Within DFT (r2SCAN), Sc3ZrTi2Co6 (space group Cmmm) (remark: doubtful) is found to have a volume of 15 Å³/atom.

In2Al2NP3 (space group Amm2) was studied in DFT (r2SCAN), where its volume equals 20 Å³/atom.

Within MACE-MPA-0 (machine-learned potential), Li2ZnGeTe4 (space group I-42m) is found to have a lowest optical phonon at the zone centre (negative if imaginary) of 46.34 cm⁻¹.

Within hybrid DFT (HSE06), Zr2TaSn (space group Cmcm) is found to have a theoretical band gap of 0.0 eV.

Na2Ga2OSe3 (space group C2) (uniaxial strain ∥ [010]: +0.5%) was studied in DFT (r2SCAN), where its longest distance from Se to its first shell of neighbours equals 2.427 Å and its mean transverse strain equals -0.202 %.

CaZrP2O8 (space group C2/m) was studied in DFT (r2SCAN), where its volume equals 13 Å³/atom.

LaPd5Sn2 (space group I4/mmm) was studied in GAM, where its density of states within about 0.4 eV of the Fermi level equals 0.373 states/eV per atom.

Within DFT (r2SCAN), TaNb5Mo4Rh2 (space group I4/mmm) is found to have a density of 10.38 g/cm³, a mean distance to the nearest neighbour of 2.754 Å, a lattice constant a of 4.554 Å, a lattice constant c of 19.06 Å, a mean distance from Ta to its 14 nearest neighbours of 2.969 Å and a mean distance from Nb to its 14 nearest neighbours of 2.959 Å.

Within hybrid DFT (HSE06), Ba2YLuO5 (space group P1) is found to have a highest zone-centre vibration of the computed cell of 652.6 cm⁻¹ and an energy of mixing from Ba2Lu2O5 and Ba2Y2O5 in the Ima2 structure of 0.002 meV/atom.

Ga4PN2Sb (space group Pm) was studied in SevenNet-0 (machine-learned potential) (remark: doubtful: it relaxed to a cell whose proportions differ from the given one's by over 8%; without LO-TO splitting), where its highest zone-center phonon frequency equals 353 cm-1.

Within hybrid DFT (HSE06), HfZrCuZn (space group P4mm) (at the lattice parameters of HfZrPdZn) is found to have a theoretical band gap of 0.0 eV.

In the lab, CaCuO2 (infinite-layer, P4/mmm) shows a highest zone-centre phonon of 573 cm⁻¹ (film, 300 K, infrared reflectivity). infinite-layer CaCuO2 (uniaxial strain ∥ [110]: +0.75%) was studied in PET-MAD-S 1.6 (machine-learned potential) (remark: without LO-TO splitting), where its highest zone-center phonon frequency equals 585 cm-1.

Within DFT (PBEsol), LaMgPtGe2 (space group I-4m2) (remark: without LO-TO splitting) is found to have a highest zone-center phonon frequency of 301 cm-1.

Within MACE-MPA-0 (machine-learned potential), Mo3Al2GaSb3 (space group Fmm2) is found to have a formation energy of 0.0 eV/atom.

Within hybrid DFT (HSE06), W2Rh (space group Fd-3m) is found to have a Poisson's ratio (Hill average) of 0.356, a longitudinal speed of sound in a polycrystal of 4.809 km/s, a transverse speed of sound in a polycrystal of 2.271 km/s and an elastic Debye temperature of 302.3 K.

Within DFT (r2SCAN), CuYTe2 (space group I-42d) is found to have a mean electron effective mass of 1.42 m_e.